## monoclinic NbBr4 (niobium(IV) bromide) (C2/m), under biaxial strain of +1.5% in the (100) plane
r2SCAN+D3(BJ) results
V/N: 29.3 Å³/atom
experiment: unstrained NbBr4 (C2/m): volume = 28.93 Å³/atom (298 K, diffraction)

## cubic rubidium trifluorozincate, under biaxial strain of +2% in the (110) plane
DFT-PBEsol results
static relative permittivity: 9.1

## orthorhombic ordered Hf0.5Zr0.5O2 (Cmmm)
SevenNet-0 (machine-learned potential) results
ΔE relative to P-4m2: -17.86 meV/atom

## trigonal In2NP (P3m1)
PBE0 results
calculated band gap Eg: 0.55 eV

## monoclinic ZrCl4 (zirconium chloride) (C2/c)
PBE+D3(BJ) results
crystallographic density Dx: 2.804 g/cc
average distance from each atom to its closest neighbor: 2.397 Å
lattice constant c: 6.253 Å
conventional unit cell angle β: 90.27 degrees
avg. NN distance at the Zr site (6 neighbors): 2.502 Å
experiment: ZrCl4 (monoclinic, P2/c): density = 2.803 g/cm³ (288 K)

## rhombohedral Mg2BiCl (R3m)
PBE+D3(BJ) results
V/N: 26.2 Å³/atom

## orthorhombic ordered Hf0.25Ti0.75Si2 (Imm2), strained +4.5% in shear between [001] and [010]
MACE-MPA-0 (machine-learned potential) results
total energy per atom referenced to zero strain: 9.608 meV/atom
shear stress component: 4.613 GPa

## Co4GeSi3 (R3), -0.5% biaxial strain in the (0001) plane
GFN1-xTB (tight binding) results
V/N: 11.5 Å³/atom

## L12 La3In, under biaxial strain of +2% in the (110) plane
RPBE results
DOS near EF (about ±0.2 eV): 1.545 states/eV per atom
total energy per atom referenced to zero strain: 4.836 meV/atom
average in-plane stress (σxx + σyy)/2 (tensile > 0): 1.198 GPa

## delta′-dititanium nitride
DFT (LDA) results
crystallographic density Dx: 5.036 g/cc
average distance from each atom to its closest neighbor: 2.016 Å
lattice constant a: 4.077 Å
lattice constant c: 8.708 Å
avg. NN distance at the Ti site (3 neighbors): 2.035 Å
experiment: a = 4.198, c = 8.591 Å (delta', ThSi2 type, 298 K, composition about 38 at.% N); Ti2N (P42/mnm): density = 4.913 g/cm³ (X-ray density)

## tetragonal ordered In0.5Al0.5N (I-42d)
HSE06@PBE results
calculated minimum direct band gap: 2.356 eV
experiment: In0.5Al0.5N (alloy, wurtzite, P63mc): optical gap = 2.56 eV (film, sputtered on sapphire, degenerate n-type 10^20-10^21 cm-3, Burstein-Moss shifted)

## monoclinic LiGaS2 (lithium gallium disulfide) (Cm)
PET-OMAD-S+D3(BJ) (machine-learned potential) results
energy relative to the Pna21 ordering: 120.8 meV/atom

## Ta2I (C2/m)
DFT-r2SCAN results
DOS near EF (about ±0.2 eV): 0.808 states/eV per atom
avg. Fermi velocity vF: 3.901 10⁵ m/s

## Si2GeSn (P3m1)
DFT-PBE results
lattice constant a: 4.120 Å
lattice constant c: 13.55 Å
crystallographic density Dx: 4.126 g/cc
average distance from each atom to its closest neighbor: 2.457 Å
shortest Si–neighbor distance in the first coordination shell: 2.381 Å
first-shell Si bond distance (max.): 2.567 Å

## monoclinic SiPS3 (Pc)
DFT-HSE06 results
calculated band gap Eg: 2.44 eV

## hexagonal Li3Bi (trilithium bismuthide) (P63/mmc), +0.8% strain applied along the [11-20] axis
vdW-DF-C09 results
lowest zone-centre optic mode frequency (negative when imaginary): 36.93 cm⁻¹

## TaSiCSn (Pmm2)
DFT-PBE results
formation energy from the elements: 0.54 eV atom⁻¹

## thortveitite-type indium pyrosilicate
DFT-PBEsol results
electron band mass: 0.35 m₀

## MnFePt6 (Fm-3m)
DFT-PBE results
maximum atom-resolved spin moment: 3.773 Bohr magnetons
Voigt-Reuss-Hill Poisson ratio ν_VRH: 0.332
polycrystalline P-wave velocity: 4.340 km s⁻¹
vt (polycrystal): 2.177 km s⁻¹
θD from the mean sound velocity: 294.5 K

## rutile-type tantalum(IV) oxide
DFT-PBE results
V/N: 12.0 Å³/atom
experiment: TaO2 (I41/a): volume = 11.31 Å³/atom (diffraction)

## Cr3Ga (Pm-3n)
PET-OMat-S (machine-learned potential) results
formation energy from the elements: 0.02 eV atom⁻¹
experiment: formation enthalpy = -47.2 kJ/mol (powder, 298 K, direct synthesis calorimetry)

## hexagonal MoSeTe (P-6m2)
HSE06@PBE results
calculated band gap Eg: 1.04 eV

## monoclinic ordered Hf0.5Ti0.5NbN2 (P2/m), under biaxial strain of +0.75% in the (001) plane
MACE-MPA-0 (machine-learned potential) results
V/N: 10.9 Å³/atom

## tetragonal MgCrO4 (magnesium chromate(VI)) (I41/amd)
LAK results
hole effective mass mh* harmonically averaged over directions: 3.344 m₀

## Sn4S5Se3 (Cm), Cm order with 46% unlike pairs
PBEsol0 results
calculated band gap Eg: 2.06 eV
experiment: SnS1.25Se0.75 (alloy, P-3m1): optical gap = 1.71 eV (300 K, piezoreflectance)

## 1T-stannic selenide, +2.25% strain applied along the [11-20] axis
GW (G0W0 from PBE) results
calculated band gap Eg: 0.49 eV
experiment: unstrained SnSe2 (CdI2 type, P-3m1): band gap = 1.03 eV (single crystal, 77 K, indirect, forbidden transitions, phonon energy ignored, optical absorption edge)

## tetragonal ordered Al0.5Ga0.5P (P-4m2), -1.5% strain applied along the [110] axis
PET-OMAD-S (machine-learned potential) results
V/N: 20.2 Å³/atom

## InAl2P2As (P3m1)
PET-OMat-S (machine-learned potential) results
second-order elastic constant C44: 31.69 GPa

## tetragonal ordered FeS0.5Se0.5 (P4mm)
DFT (LDA) results
remark: doubtful
DOS near EF (about ±0.2 eV): 0.615 states/eV per atom
avg. Fermi velocity vF: 2.875 10⁵ m/s
Voigt–Reuss–Hill shear modulus: 26.30 GPa
Young's modulus (Voigt–Reuss–Hill average): 66.97 GPa
second-order elastic constant C11: 147.5 GPa
second-order elastic constant C12: 79.51 GPa

## rhombohedral NaBa3BiO6 (R-3c), +1% strain applied along the [1-100] axis
DFT (LDA) results
remark: doubtful
hole effective mass mh* harmonically averaged over directions: 1.938 m₀

## orthorhombic ordered Mg0.5Zn0.5F2 (Cmmm), -0.8% strain applied along the [010] axis
DFT (LDA) results
remark: without LO-TO splitting
maximum zone-center phonon frequency (no LO-TO splitting): 539 cm⁻¹

## GeSi3 (Cm), -0.5% uniaxial strain along [100]
DFT-PBEsol results
hole effective mass mh* harmonically averaged over directions: 0.200 m₀
total energy per atom referenced to zero strain: 0.241 meV/atom
uniaxial stress (tension positive): -0.738 GPa